Calculated properties

## Cu3PO4 (space group P-3m1), (10-12) surface, ending in 2 Cu (out of Cu2O2) over O, 2 O (out of Cu2O2) and Cu, from the bulk band edges
hybrid DFT (HSE06) results
conduction band minimum below the vacuum level: 3.68 eV

## beta-Ni2P2O7, (11-1) surface plane, terminated by half a plane of O over half a plane of O and P, from the bulk band edges
r2SCAN+U results
ionisation energy: 9.60 eV

## ScAsS3 (space group Pnma), interstitial As
r2SCAN+rVV10 with HSE06 band edges results
remark: further charges may be stable
transition level (+3/+1) above Ev: 1.20 eV
transition level (+3/+1) below Ec: 0.40 eV

## rock-salt RbH (space group Fm-3m), Sr atom occupying a Rb lattice site
r2SCAN+rVV10 with HSE06 band edges results
donor level (+1/0) above Ev: 3.77 eV
donor ionization energy (+1/0): 0.13 eV

## 2H-WS2 (space group P63/mmc), Ge on W's site
hybrid DFT (HSE06) results
remark: further charges may be stable
zero-phonon line for hole capture in charge state -2: 0.98 eV
Franck–Condon relaxation energy on hole trapping by the -2 charge state: 0.05 eV
photoluminescence peak energy for radiative recombination of a valence-band hole with the defect in charge state -2: 0.93 eV
PL FWHM (300 K, hole capture, initial charge -2): 0.11 eV

## C30H26Cu3N4O10 (space group P-1), (11-1) surface plane, terminated by H (out of C2H2) over COH3 (out of C2O3H4), H, CO2H (out of C2O3H4), 2 C, O, CuH, H, C2H (out of C2H2) and C3NH, from the bulk band edges
r2SCAN+rVV10 results
ionisation energy: 4.75 eV

## G-phase Ta6Co16Si7, (111) surface plane, terminated by 3 Si over Co
DFT (r2SCAN) results
electron work function: 4.77 eV

## Ca6Sb2AsP (space group P21/c), C atom occupying a Sb lattice site
r2SCAN+rVV10 with HSE06 band edges results
remark: further charges may be stable
zero-phonon line for hole capture in charge state -1: 0.93 eV
Franck–Condon relaxation energy on hole trapping by the -1 charge state: 0.64 eV
mean energy of the phonons coupled to hole capture by a centre of charge -1: 18 meV
lower limit of the Huang-Rhys parameter for hole capture at q = -1: 36.4
ΔEb (classical, nonradiative hole capture, q = -1): 0.03 eV

## D88 V5Si3, dilute B atom occupying a Si lattice site
DFT (r2SCAN) results
remark: with a chemical potential of -0.92 eV for the replaced atom
heat of solution with respect to the pure elemental solute: -0.24 eV

## Li4UO5 (space group I4/m), (110) surface plane, terminated by Li over O, from the bulk band edges
DFT (r2SCAN) results
ionisation energy: 5.77 eV

## ZnSnP2 (space group P-4m2), (110) surface plane, terminated by half a plane of P over ZnSn, from the bulk band edges
DFT (r2SCAN) results
conduction band minimum below the vacuum level: 4.57 eV
measured: ZnSnP2 (chalcopyrite, I-42d): electron affinity = 4.25 eV

## Hf3P2 (space group Pnma)
DFT (r2SCAN) results
mean atomic volume: 17.9 A^3/atom
measured: volume = 17.84 Å³/atom (293 K, diffraction)

## 2H-MoS2 (space group P63/mmc), complex of a N atom occupying a S lattice site and a F atom occupying a S lattice site
DFT (r2SCAN) results
E_bind ((F(S)–N(S))^0 formed from F(S)^+1 + N(S)^-1, positive if bound): 0.97 eV
E_bind ((F(S)–N(S))^-1 formed from F(S)^0 + N(S)^-1, positive if bound): 0.45 eV

## HfSiO4 (space group I41/amd), Mo atom occupying a Si lattice site
DD-RSH-CAM results
emission FWHM at 300 K for electron capture in charge state +1: 0.86 eV

## La3SbO3 (space group C2/m), vacant Sb site
r2SCAN with HSE06 band edges results
double donor level (+2/+1) above Ev: 0.43 eV
double donor level (+2/+1) below Ec: 0.87 eV

## Al2GeSe (space group I-42d), vacant Ge site
r2SCAN with HSE06 band edges results
remark: further charges may be stable
zero-phonon line for hole capture in charge state -2: 1.07 eV
Franck–Condon relaxation energy on hole trapping by the -2 charge state: 0.15 eV
mean energy of the phonons coupled to hole capture by a centre of charge -2: 42 meV
ΔEb (classical, nonradiative hole capture, q = -2): 1.45 eV
photoluminescence peak energy for radiative recombination of a valence-band hole with the defect in charge state -2: 0.93 eV
PL FWHM (300 K, hole capture, initial charge -2): 0.23 eV